antifluorite Mg2Si, +3% [001] uniaxial strain by DFT-PBEsol (remark: doubtful: the gap is so narrow that the bands may be crossed or inverted) -> calculated band gap E_g 0.04 eV; vs expt.: unstrained Mg2Si (antifluorite, Fm-3m): band gap 0.77 eV (0 K, indirect)
rock-salt LiCl (Fm-3m, #225) by GW (G₀W₀@PBEsol) -> calculated band gap E_g 9.04 eV; vs expt.: band gap 9.4 eV (rock salt, mostly low-temperature values)
cubic BN, P = 2 GPa by GW (G₀W₀@PBE) -> calculated band gap E_g 6.13 eV; vs expt.: BN (cubic, F-43m) at ambient pressure: band gap 6.4 eV
diamond cubic Si (Fd-3m, #227), P = 2 GPa by DFT-PBE -> calculated band gap E_g 0.57 eV; vs expt.: Si (Fd-3m) at ambient pressure: band gap 1.17 eV (indirect)
HfZrCO (P4/mmm), on the lattice of HfZrCN by PBE+SOC -> calculated band gap E_g 0.00 eV
Al2BAs3 (P3m1, #156), applied [1-100]–[0001] shear of +1.2% by HSE06@PBE -> calculated band gap E_g 1.14 eV
Sc2AlN3 (P3m1, #156) by rSCAN -> calculated band gap E_g 3.09 eV
LiYS2 (R-3m, #166) by HSE06@PBE -> calculated band gap E_g 2.88 eV
hexagonal La2O2S, P = 16 GPa by rSCAN -> calculated band gap E_g 3.59 eV
wurtzite ZnS, P = 10 GPa by GW (G₀W₀@PBE) -> calculated band gap E_g 3.93 eV; vs expt.: ZnS (2H, P63mc) at ambient pressure: band gap 3.91 eV (2 K, gap at Gamma)
alpha-CuGaO2 by DFT-PBEsol -> calculated band gap E_g 0.94 eV; vs expt.: band gap 2.55 eV (powder, optical absorption)
Ti2Fe (I4/mcm), on the lattice of Zr2Fe by DFT (LDA) -> calculated band gap E_g 0.00 eV